Q: What does PBE+U give for a neutral interstitial Cu atom in LiMnF3 in P6322, hexagonal (30-atom cell) (remark: not the ground state; doubtful: the moment doesn't fit the electron count, so bands are partly filled on this k-mesh)?
A: The calculated maximum gap around the Fermi energy is 2.412 eV and the calculated energy separation between the highest filled and lowest empty states is 0.000 eV.

Q: What does PBE0@PBE give for a neutral Al-on-Ga antisite (site 2 of 4) in Ga2AlAs3 in P3m1, trigonal (36-atom cell)?
A: The calculated maximum gap around the Fermi energy is 1.934 eV and the calculated energy separation between the highest filled and lowest empty states is 1.934 eV.

Task: estimate the HSE06@PBE result for Sn3GeO8 in Immm.
Answer: calculated maximum gap around the Fermi energy 2.334 eV and calculated energy separation between the highest filled and lowest empty states 2.334 eV

Task: estimate the PBE result for Sb replacing Te in ordered WSe1.5Te0.5 in P3m1, trigonal (1 in 4) (remark: doubtful: the moment doesn't fit the electron count, so bands are partly filled on this k-mesh).
Answer: calculated maximum gap around the Fermi energy 0.666 eV and calculated energy separation between the highest filled and lowest empty states 0.000 eV

Task: estimate the HSE06+D3(BJ) result for a neutral Mg interstitial in Mg2CdZn3O6 in R3, rhombohedral (24-atom cell).
Answer: calculated maximum gap around the Fermi energy 1.713 eV and calculated energy separation between the highest filled and lowest empty states 0.712 eV

Task: estimate the HSE06@PBE result for S substituting for Se in Ca4Te3Se in Pm-3m (1 in 4).
Answer: calculated maximum gap around the Fermi energy 2.481 eV and calculated energy separation between the highest filled and lowest empty states 2.481 eV

In the lab, undoped Sr2MgMoO6 (I4/m) shows a band gap of 2.7 eV (powder, diffuse reflectance).
Q: What does HSE06@PBE give for a neutral Sr-on-Mg antisite in double perovskite Sr2MgMoO6 in I4/m, tetragonal (40-atom cell)?
A: The calculated maximum gap around the Fermi energy is 3.964 eV and the calculated energy separation between the highest filled and lowest empty states is 3.964 eV.

In the lab, undoped GaAs (cubic, F-43m) shows a band gap of 1.42 eV (direct).
Task: estimate the HSE06@PBE result for Sb replacing As in cubic GaAs (1 in 16).
Answer: calculated maximum gap around the Fermi energy 1.016 eV and calculated energy separation between the highest filled and lowest empty states 1.016 eV

Q: What does HSE06+D3(BJ) give for ordered In0.25Ga0.75S in P3m1, trigonal?
A: The calculated maximum gap around the Fermi energy is 2.173 eV and the calculated energy separation between the highest filled and lowest empty states is 2.173 eV.

Q: What does PBEsol give for Sr6GaN5 in P63/mcm, hexagonal?
A: The calculated maximum gap around the Fermi energy is 0.430 eV and the calculated energy separation between the highest filled and lowest empty states is 0.238 eV.

Measurements on Al0.25Ga0.25In0.5P (alloy, F-43m) find a band gap of 2.25 eV (disordered alloy, at direct-indirect crossover composition).
Task: estimate the HSE03 result for In2GaAlP4 in P3m1, trigonal.
Answer: calculated maximum gap around the Fermi energy 1.596 eV and calculated energy separation between the highest filled and lowest empty states 1.596 eV

Task: estimate the PBE result for a neutral Ba monovacancy in Ba2SnTiO6 in Fm-3m, cubic (30-atom cell) (remark: doubtful: the moment doesn't fit the electron count, so bands are partly filled on this k-mesh).
Answer: calculated maximum gap around the Fermi energy 2.661 eV and calculated energy separation between the highest filled and lowest empty states 0.000 eV

In experiments on Si0.5Ge0.5 (alloy, amorphous), the optical gap is 1.45 eV (film, hydrogenated a-Si,Ge:H, about 50 at.% Ge, glow discharge, Tauc plot).
Task: estimate the PBE result for ordered Si0.5Ge0.5 in Cmc21, orthorhombic (under +2.4% of biaxial strain in the (10-10) plane) (remark: doubtful: the pseudopotential, basis or grid may have caused an error).
Answer: calculated maximum gap around the Fermi energy 0.226 eV and calculated energy separation between the highest filled and lowest empty states 0.226 eV

When Mg0.25Zn0.75O (alloy, wurtzite, P63mc) is measured, the band gap is 3.8 eV (film, 300 K, optical absorption).
Q: What does LDA give for ordered Mg0.25Zn0.75O in I222, orthorhombic (under -1.5% of biaxial strain in the (100) plane)?
A: The calculated maximum gap around the Fermi energy is 1.362 eV and the calculated energy separation between the highest filled and lowest empty states is 1.362 eV.

Q: What does mBJ give for ordered Si0.75Ge0.25 in P-4m2, tetragonal?
A: The calculated maximum gap around the Fermi energy is 1.058 eV and the calculated energy separation between the highest filled and lowest empty states is 1.058 eV.

Q: What does PBEsol give for a neutral C vacancy (site 1 of 2) in Si6C5Ge in P31m (36-atom cell)?
A: The calculated maximum gap around the Fermi energy is 0.362 eV and the calculated energy separation between the highest filled and lowest empty states is 0.000 eV.

Task: estimate the PBE0@PBE result for Mg substituting for Cd (site 2 of 3) in Cd3Zn2S5 in Cm (1 in 9).
Answer: calculated maximum gap around the Fermi energy 3.118 eV and calculated energy separation between the highest filled and lowest empty states 3.118 eV

Task: estimate the HSE03 result for vanadium replacing Hf (site 3 of 3) in Hf3Zr3N4O6 in Cm, monoclinic (16.7% V).
Answer: calculated maximum gap around the Fermi energy 2.429 eV, calculated energy separation between the highest filled and lowest empty states 2.429 eV, total magnetization of the cell 1 Bohr magnetons and largest on-site spin moment 0.843 Bohr magnetons

Task: estimate the PBE0 result for ordered AlP0.6As0.4 in Cm, monoclinic.
Answer: calculated maximum gap around the Fermi energy 2.659 eV and calculated energy separation between the highest filled and lowest empty states 2.659 eV

Q: What does HSE06@PBE give for H replacing O (site 2 of 3) in GeSi2O6 in C2, monoclinic (4.17% H)?
A: The calculated maximum gap around the Fermi energy is 2.710 eV, the calculated energy separation between the highest filled and lowest empty states is 1.899 eV, the total magnetization of the cell is 1 Bohr magnetons and the largest on-site spin moment is 0.211 Bohr magnetons.

Task: estimate the AM05 result for Mg replacing Li in tetragonal gamma-LiAlO2 (1 in 8).
Answer: calculated maximum gap around the Fermi energy 4.162 eV and calculated energy separation between the highest filled and lowest empty states 0.000 eV

Q: What does PBE give for ScAl5N6 in R3, rhombohedral?
A: The calculated maximum gap around the Fermi energy is 3.812 eV and the calculated energy separation between the highest filled and lowest empty states is 3.812 eV.

Experiment gives GaAlO3 (alloy, R-3c) a band gap of 6.45 eV (film, XPS energy-loss onset).
Task: estimate the PBEsol result for monoclinic GaAlO3 in C2/m, monoclinic.
Answer: calculated maximum gap around the Fermi energy 3.145 eV and calculated energy separation between the highest filled and lowest empty states 3.145 eV

Q: What does HSE06+D3(BJ) give for Mg2LaTe3F in P-6m2, hexagonal (under +1.6% of biaxial strain in the (0001) plane (on the ordered crystal's own axes))?
A: The calculated maximum gap around the Fermi energy is 2.182 eV and the calculated energy separation between the highest filled and lowest empty states is 2.182 eV.

Q: What does PBEsol give for N replacing C (site 4 of 5) in ordered Ge0.2Si0.8C in Cm, monoclinic (1 in 15)?
A: The calculated maximum gap around the Fermi energy is 1.356 eV and the calculated energy separation between the highest filled and lowest empty states is 0.000 eV.

Q: What does LDA (VWN) give for Pb3Sn2SSe4 in R3m, rhombohedral?
A: The calculated maximum gap around the Fermi energy is 0.230 eV and the calculated energy separation between the highest filled and lowest empty states is 0.230 eV.

Q: What does PBE0 give for a neutral S monovacancy in CdHgSTe in R3m, rhombohedral (28-atom cell)?
A: The calculated maximum gap around the Fermi energy is 1.977 eV and the calculated energy separation between the highest filled and lowest empty states is 1.977 eV.

Task: estimate the r2SCAN+D3(BJ) result for Ge replacing Al in YAlO3 in R32, rhombohedral (1 in 8).
Answer: calculated maximum gap around the Fermi energy 2.111 eV and calculated energy separation between the highest filled and lowest empty states 0.746 eV

Q: What does PBE0@PBE give for Hf2N2ClBr in R3m, rhombohedral?
A: The calculated maximum gap around the Fermi energy is 3.823 eV and the calculated energy separation between the highest filled and lowest empty states is 3.823 eV.

Q: What does LDA give for Bi replacing Te (site 2 of 3) in ordered MgS0.25Te0.75 in P3m1, trigonal (1 in 12) (remark: doubtful: the moment doesn't fit the electron count, so bands are partly filled on this k-mesh)?
A: The calculated maximum gap around the Fermi energy is 0.719 eV and the calculated energy separation between the highest filled and lowest empty states is 0.000 eV.

In the lab, KLuS2 (R-3m) shows an optical gap of 4.03 eV (at room temperature, by photoluminescence excitation, on Eu-doped single-crystalline platelets).
Q: What does PBEsol give for Hf replacing Lu in KLuS2 in C2/m, monoclinic (under -1.5% of biaxial strain in the (10-10) plane, 25% Hf)?
A: The calculated maximum gap around the Fermi energy is 1.763 eV and the calculated energy separation between the highest filled and lowest empty states is 0.000 eV.

Q: What does PBEsol give for a neutral interstitial H atom in KLiTa2O6 in Pmm2, orthorhombic (30-atom cell)?
A: The calculated maximum gap around the Fermi energy is 2.061 eV and the calculated energy separation between the highest filled and lowest empty states is 0.000 eV.